Within PBEsol, InGaO3 (R32) (+1% biaxial strain in the (0001) plane) is found to have a volume of 11.3 Å^3/atom. As measured, unstrained InGaO3 (P63/mmc) has a volume of 11.42 Å³/atom (diffraction).
CoNi2Cu (I-4m2, No. 119) was studied in PBEsol, where its cell parameter a equals 3.463 Å, its c equals 7.078 Å, its calculated density equals 9.386 g/cm^3 and its mean distance to the closest neighbouring atom equals 2.449 Å.
ordered Al0.75In0.25 (I4/mmm, No. 139) (-2% equibiaxial strain in (001)) was studied in PBEsol (remark: doubtful), where its avg. Fermi velocity v_F equals 14.83 10⁵ m/s.
Within PET-OMAD-S (machine-learned potential), CoNi3Si8 (P4/mmm, No. 123) is found to have a volume of 12.8 Å^3/atom.
Within GFN1-xTB (tight binding), AuCu5Cl6 (P3m1, No. 156) is found to have a volume of 21.8 Å^3/atom.
Si3P4 (I-43d, No. 220) was studied in PBE (remark: doubtful), where its density of states N(E) averaged over approximately E_F ± 0.4 eV equals 0.260 states/eV per atom.
La3Sn (Pm-3m, No. 221) was studied in LDA, where its C44 equals 33.91 GPa, its VRH Poisson's ratio equals 0.280, its speed of sound (longitudinal, polycrystalline) equals 3.417 km/s, its shear sound speed (polycrystalline) equals 1.890 km/s and its θ_D from the mean sound velocity equals 201.1 K.
Within LDA, Re2MoO9 (P4/mmm, No. 123) is found to have a volume of 13.2 Å^3/atom.